Computed values

According to MACE-MPA-0 (machine-learned potential), LaPbAlNbO6 (No. 216) has a bulk modulus of 191 GPa.
According to PBE, KHF2 (No. 140) ([100] axis strained uniaxially by +1.5%) has a hole mass (harmonic mean over directions) of 4.781 m_e.
According to r2SCAN, Sc4AlN5 (scandium aluminum nitride) (No. 71) has a density of 4.253 g/cm³, a mean distance to the nearest neighbour of 2.176 Å, a lattice constant a of 3.114 Å, a lattice constant b of 4.459 Å, a lattice constant c of 15.57 Å and a mean distance from the Al site to its 6 nearest neighbours of 2.155 Å.
At the r2SCAN level, NiSO3F (No. 14) shows a largest spin moment on one atom of 1.700 μB.
According to r2SCAN, Ba2BiSbO6 (R-3) has a density of 7.404 g/cm³, a mean distance to the nearest neighbour of 2.186 Å, a lattice constant a of 6.082 Å, a lattice constant c of 14.73 Å and a shortest distance from Bi to another atom of 2.321 Å. In experiments on Ba2BiSbO6 (R-3), a = 6.059, c = 14.781 Å (diffraction).
According to PBEsol, B8 MgTe ((10-10) biaxial strain, ε = +1%) (remark: without LO-TO splitting) has a top optical phonon of 301 cm⁻¹.
At the PBE level, intermetallic Ru5Pt (No. 187) shows a volume of 14.1 Å³ per atom.
At the PBEsol level, In2O (indium oxide) (No. 224) shows a lowest optical phonon at the zone centre (negative if imaginary) of -86.88 cm⁻¹.
According to MACE-MPA-0 (machine-learned potential), D022 NbAl3 ((001) biaxial strain, ε = +1.5%) has a lowest optical phonon at the zone centre (negative if imaginary) of 180.0 cm⁻¹.
At the vdW-DF-C09 level, MnNiH4 (manganese nickel hydride) (No. 65) shows a density of states within about 0.2 eV of the Fermi level of 0.213 states/eV per atom, a spin polarisation near the Fermi level of -13.50 % and a largest spin moment on one atom of 3.022 μB.
At the TPSS level, Sr3VMnO8 (strontium vanadium manganese oxide) (No. 160) shows a hole mass (harmonic mean over directions) of 3.500 m_e and a largest spin moment on one atom of 1.552 μB.
According to PBE, wurtzite InN (remark: doubtful) has a shear modulus (Hill average) of 51.13 GPa, a Young's modulus (Hill average) of 134.4 GPa, an elastic constant C11 of 195.4 GPa, an elastic constant C12 of 93.39 GPa, an elastic constant C13 of 75.57 GPa and an elastic constant C33 of 204.8 GPa. Experimentally, it has a C12 of 104 GPa (wurtzite, 300 K). Experimentally, InN (P63mc) has a C11 of 225 GPa (film, grazing-incidence inelastic x-ray scattering), a C13 of 108 GPa (film, grazing-incidence inelastic x-ray scattering) and a C33 of 265 GPa (film, grazing-incidence inelastic x-ray scattering).
According to r2SCAN, GaAlN2 (P3m1) (+1% uniaxial strain along [0001]) has a volume of 11.0 Å³ per atom.
According to SevenNet-0 (machine-learned potential), Ti2Nb3C2N3 (No. 38) has a lowest optical phonon at the zone centre (negative if imaginary) of 47.38 cm⁻¹.
According to PBEsol, delta-WN (No. 187) ((0001) biaxial strain, ε∥ = +3%, ε⊥ = 0) (remark: doubtful: the k-mesh, or the interpolation on it, may be too coarse) has a density of states within about 0.2 eV of the Fermi level of 0.524 states/eV per atom.
At the LAK level, Ti2CSi (No. 166) shows a density of states within about 0.2 eV of the Fermi level of 0.420 states/eV per atom and a mean Fermi velocity of 4.569 10⁵ m/s.
According to rev-vdW-DF2, WSbCl (P-6m2) has a density of 9.003 g/cm³, a mean distance to the nearest neighbour of 2.691 Å, a lattice constant a of 3.142 Å, a lattice constant c of 14.72 Å and a mean distance from the Sb site to its 3 nearest neighbours of 2.820 Å.
At the LDA level, intermetallic TaMo7 (No. 12) (under an applied pressure of 16 GPa) shows a density of states within about 0.2 eV of the Fermi level of 0.544 states/eV per atom.
At the LDA level, CuIn2Al3O8 (copper indium aluminum oxide) (No. 8) shows a shortest distance from O to its first shell of neighbours of 1.769 Å and a longest distance from O to its first shell of neighbours of 2.106 Å.
At the PBE level, Na6AsPSe8 (No. 81) ((001) biaxial strain, ε = -1.5%) shows a volume of 25.1 Å³ per atom.
According to RPBE, Ga3NPAs (No. 156) has a density of states within about 0.2 eV of the Fermi level of 0.092 states/eV per atom.
At the GFN1-xTB (tight binding) level, GaAl2P3 (gallium aluminum phosphide) (No. 44) (remark: without LO-TO splitting) shows a top optical phonon of 386 cm⁻¹.
At the PBEsol level, vacancy-ordered double perovskite Cs2PtCl6 ((001) biaxial strain, ε = +1.5%) shows a volume of 29.9 Å³ per atom. In experiments on unstrained Cs2PtCl6 (Fm-3m), the volume is 29.35 Å³/atom (diffraction).
At the PBEsol level, SnSi3C2Ge2 (No. 25) shows a density of states within about 0.2 eV of the Fermi level of 0.224 states/eV per atom.
At the PBE+D3(BJ) level, NbSTe (No. 187) (in the ReSTe lattice) shows a computed band gap of 0.00 eV.
According to PBE+D3(BJ), MoSeTe (No. 164) has a volume of 21.9 Å³ per atom.
At the PBE level, tetragonal ZnV2O4 ([110] axis strained uniaxially by +1.2%) shows a lattice constant a of 5.934 Å, a lattice constant c of 8.502 Å, a density of 5.132 g/cm³, a mean distance to the nearest neighbour of 1.983 Å, a shortest distance from V to its first shell of neighbours of 2.013 Å and a longest distance from V to its first shell of neighbours of 2.043 Å. When unstrained ZnV2O4 (I41/amd) is measured, a = 5.953, c = 8.374 Å (1.8 K, neutron powder diffraction). When unstrained ZnV2O4 (spinel, Fd-3m) is measured, the density is 5.16 g/cm³ (X-ray density).
According to PET-OMat-S (machine-learned potential), FeBC (No. 186) has a lowest optical phonon at the zone centre (negative if imaginary) of 96.99 cm⁻¹.
According to PBEsol, Hf4ZrN5 (hafnium zirconium nitride) (No. 166) has a lattice constant a of 3.180 Å, a lattice constant c of 39.12 Å, a density of 12.73 g/cm³, a mean distance to the nearest neighbour of 2.241 Å, a shortest distance from Hf to its first shell of neighbours of 2.221 Å and a longest distance from Hf to its first shell of neighbours of 2.253 Å.
At the PET-MAD-S 1.6 (machine-learned potential) level, Pb2SSe (P4/nmm) (+1.5% biaxial strain in the (001) plane, other dimensions held) shows an energy relative to the unstrained cell of 5.165 meV/atom and a mean in-plane stress, positive in tension of 1.876 GPa.
At the SevenNet-l3i5 (machine-learned potential) level, BiGaO3 (bismuth gallium oxide) (No. 167) shows a volume of 12.0 Å³ per atom.
At the r2SCAN level, intermetallic NaCu2 (No. 227) shows a volume of 15.3 Å³ per atom.